{"compound": "H2BPO5", "space_group": "P1, No. 1", "method": "r²SCAN+D4", "density [g/cm³]": 2.39, "energy above competing phases [meV/atom]": 13}
{"compound": "Ni3In2Sb", "space_group": "P6/mmm, No. 191", "system": "(0001) surface", "method": "the study of adsorption in HSE06 (starting from r²SCAN's structures)", "adsorption energy of H by HSE06 [eV]": -0.65, "adsorption energy of S by HSE06 [eV]": -0.91, "adsorption energy of H less that of S by HSE06 [eV]": 0.26}
{"compound": "Be4TaN4", "space_group": "P6_3/mmc, No. 194", "system": "dilute Cu solute", "method": "r2SCAN", "heat of solution of Cu [eV]": -0.33, "heat of solution of Cu at saturation [eV]": -0.33, "change of volume by one atom of Cu [Å³]": 9.3, "excess of the heat at saturation over that from the element [eV]": 0.00}
{"compound": "Ti2FeAl3", "space_group": "P63/mmc", "method": "r2SCAN", "largest atomic moment [μB]": 2.32, "magnetisation [T]": 0.00, "size of the spin polarisation at Fermi level [%]": 0.00, "lead of parallel spins over the best other order [meV per magnetic atom]": -98}
{"compound": "K8Zn4Ge4O15", "space_group": "P21", "method": "r2SCAN", "volume [Å³ per atom]": 15}
{"compound": "AgCO3", "space_group": "Cmcm", "method": "r2SCAN", "density [g/cm³]": 4.08, "energy above competing phases [meV/atom]": 32, "cohesive energy [eV/atom]": 4.67}
{"compound": "La2Lu3YMoSb2", "space_group": "Amm2, No. 38", "method": "r2SCAN", "formation energy [eV per atom]": -0.7}
{"compound": "RhCdSn", "space_group": "P4/nmm, No. 129", "method": "r2SCAN", "formation energy [eV per atom]": -0.3}
{"compound": "NaGaOS", "space_group": "Cmc2_1, No. 36", "method": "r²SCAN+rVV10", "density [g/cm³]": 3.47, "energy above competing phases [meV/atom]": -25, "cohesive energy [eV/atom]": 4.17}
{"compound": "cubic antiperovskite Ni3GaN", "method": "HSE06", "magnetic moment [μB per atom]": 0.0}
{"compound": "ZnIn2GeN4", "space_group": "Pna2_1, No. 33", "method": "r2SCAN", "electronic permittivity by r2SCAN": 6.76}
{"compound": "Na2BiCu4O8", "space_group": "P2_1/m, No. 11", "method": "r2SCAN", "remark": "the magnetic order is undecided", "magnetic moment [μB per atom]": 0.1}
{"compound": "MgTi2O3", "space_group": "R-3m", "system": "(01-18) surface", "method": "r2SCAN", "surface energy [J/m²]": 1.6}
{"compound": "pentaniobium trisilicide (Nb5Si3)", "space_group": "I4/mcm, No. 140", "system": "(213) surface", "method": "RPBE", "adsorption energy of O by RPBE [eV]": -2.46}
{"compound": "SrRuO4", "space_group": "P-6, No. 174", "method": "HSE06", "calculated band gap [eV]": 2.4}
{"compound": "GeSb2S4", "space_group": "R-3m", "method": "r²SCAN+rVV10", "bulk modulus [GPa]": 41}
{"compound": "K4Hg2PoSe", "space_group": "Amm2, No. 38", "method": "r²SCAN+rVV10", "formation energy [eV per atom]": -0.7}
{"compound": "Mg2Co12Ni8AlB6", "space_group": "F-43m, No. 216", "method": "r2SCAN", "magnetic moment [μB per atom]": 0.6}
{"compound": "Cu5S3", "space_group": "P6_3/mmc, No. 194", "method": "PBEsol", "magnetic moment [μB per atom]": 0.0}
{"compound": "NaNbO3", "space_group": "P-1", "method": "r2SCAN", "calculated band gap [eV]": 4.1, "expt.": "NaNbO3 (Pbcm): band gap 3.78 eV (295 K, spectroscopic ellipsometry)"}
{"compound": "magnesium zirconium trioxide (MgZrO3)", "space_group": "R-3, No. 148", "method": "r2SCAN", "bulk modulus [GPa]": 156}
{"compound": "Sc2Zr10Ga4C7Br", "space_group": "R-3m", "method": "r2SCAN", "magnetic moment [μB per atom]": 0.0}
{"compound": "Ca4LaO4N", "space_group": "I4/m, No. 87", "method": "HSE06", "formation energy [eV per atom]": -2.6}
{"compound": "TaNbSi", "space_group": "P4/mbm, No. 127", "system": "(112) surface", "method": "r2SCAN", "remark": "on (112), C next to Ta, H to Nb and Ta", "energy of CH4's fragments side by side in r2SCAN [eV]": -0.96}
{"compound": "Ti4NbSbO13", "space_group": "P2/m", "method": "r²SCAN+U", "density [g/cm³]": 4.20, "energy above competing phases [meV/atom]": 43}
{"compound": "TaOsIr", "space_group": "Pnma, No. 62", "method": "r2SCAN", "density [g/cm³]": 20.11, "energy above competing phases [meV/atom]": 194, "cohesive energy [eV/atom]": 8.05, "states at Fermi level [per eV per atom]": 0.78}
{"compound": "ZnIn2Ge3O10", "space_group": "Amm2, No. 38", "method": "r2SCAN", "density [g/cm³]": 5.37, "energy above competing phases [meV/atom]": 113, "cohesive energy [eV/atom]": 4.57}
{"compound": "scandium digermanate (Sc2Ge2O7)", "space_group": "Fd-3m, No. 227", "system": "Cl_i defect", "method": "r²SCAN, against HSE06's band edges", "defect's donor level, below the conduction-band bottom [eV]": 3.13, "defect's acceptor level, above the valence-band top [eV]": 2.47, "defect's deepest level, from the nearer band edge [eV]": 2.47}
{"compound": "La3InS6", "space_group": "P2_12_12, No. 18", "method": "HSE06", "calculated least direct gap [eV]": 1.82, "calculated band gap with spin-orbit coupling [eV]": 1.80}
{"compound": "moly disulfide (MoS2)", "space_group": "P-62c, No. 190", "system": "(0001) surface", "method": "r²SCAN+rVV10", "ionization energy [eV]": 5.8, "expt.": "MoS2 (2H monolayer, P63/mmc): ionisation energy 6.02 eV (monolayer, UPS)"}
{"compound": "Mg2ZnBeTe4", "space_group": "I-4, No. 82", "method": "r²SCAN+rVV10", "formation energy [eV per atom]": -0.7}
{"compound": "YBi3O6", "space_group": "R3, No. 146", "method": "r2SCAN", "shear modulus [GPa]": 35, "Young's modulus [GPa]": 89}